Simulation summary

formula & space group & case & experiment & theory & remark & result \\
\hline
SnGe₂S₃ & C2/m & - & - & MACE-MPA-0 (machine-learned potential) & - & bulk modulus 54 GPa \\
MgZn₃O₄ & Cm & - & - & CHGNet 0.3.0+D3(BJ) (machine-learned potential) & - & volume per atom 12.1 Å³ per atom \\
α-GeTe & R3m & +1.6% biaxial strain in the (11-20) plane, other dimensions held & unstrained GeTe (rhombohedral ferroelectric, R3m): highest zone-centre phonon = 127 cm⁻¹ (Raman scattering) & PBEsol & without LO-TO splitting & highest Γ-point phonon frequency 129 1/cm \\
PdNiSi₂ & Pmc2₁ & - & - & r2SCAN & doubtful: it includes the strain energy of another functional's geometry & formation energy -0.48 eV per atom \\
fluorite-type PtSn₂ & - & biaxially strained by -0.8% in the (001) plane & - & PBE+SOC & - & electronic DOS in a window of about ±0.2 eV centered on the Fermi energy 0.341 states/eV per atom; average Fermi velocity 8.396 10⁵ m/s \\
ScGe₂SbTe₅ & P3m1 & - & - & HSE06 & - & calculated bandgap energy 0.65 eV \\
ZnSn₃O₄ & P4mm & at p = 1.5 GPa & - & r2SCAN+rVV10 & - & effective mass of electrons 0.49 m₀ \\
PbZrO₃ & P4mm & cell parameters taken from PbTiO₃ & - & r2SCAN & - & directionally averaged hole effective mass (harmonic mean) 0.450 m₀ \\
AgCuF₄ & P2₁/c & shear strain of +3.6% between the [001] and [010] directions & - & PBE+D3(BJ) & - & average nearest-neighbor distance ⟨dNN⟩ 1.915 Å; minimum first-shell distance around F 1.860 Å \\
CoPtNiAl₃ & Amm2 & - & - & LDA & - & net magnetization 0.02 Bohr magnetons per atom \\
In₄GaAs₂Sb₃ & Cm & biaxially strained by +1.5% in the (100) plane & - & PET-OMAD-S (machine-learned potential) & - & strain energy per atom 3.548 meV per atom; mean biaxial stress (tension positive) 1.219 GPa \\
ZrZn₂Al & P4/mmm & cell parameters taken from ZrZn₂Ga & - & PBE & - & elastic modulus C13 57.87 GPa; elastic modulus C33 165.1 GPa; elastic modulus C44 73.66 GPa; Voigt-Reuss-Hill Poisson ratio ν_VRH 0.224; longitudinal wave velocity of the polycrystalline aggregate 5.559 km s⁻¹; shear sound speed (polycrystalline) 3.315 km s⁻¹ \\
ZrTiN₂ & P-6m2 & - & - & PBEsol & - & volume per atom 10.6 Å³ per atom \\
Mg₁₀TlIn & C2 & - & - & PBE & - & calculated bandgap energy 0.00 eV \\
TiCuSb & P6₃/mmc & - & - & LDA & - & electronic DOS in a window of about ±0.2 eV centered on the Fermi energy 1.200 states/eV per atom \\
trigonal Se & P3₁21 & - & hole mass = 1.4 m_e (trigonal, density-of-states) & WC & - & directionally averaged hole effective mass (harmonic mean) 0.453 m₀ \\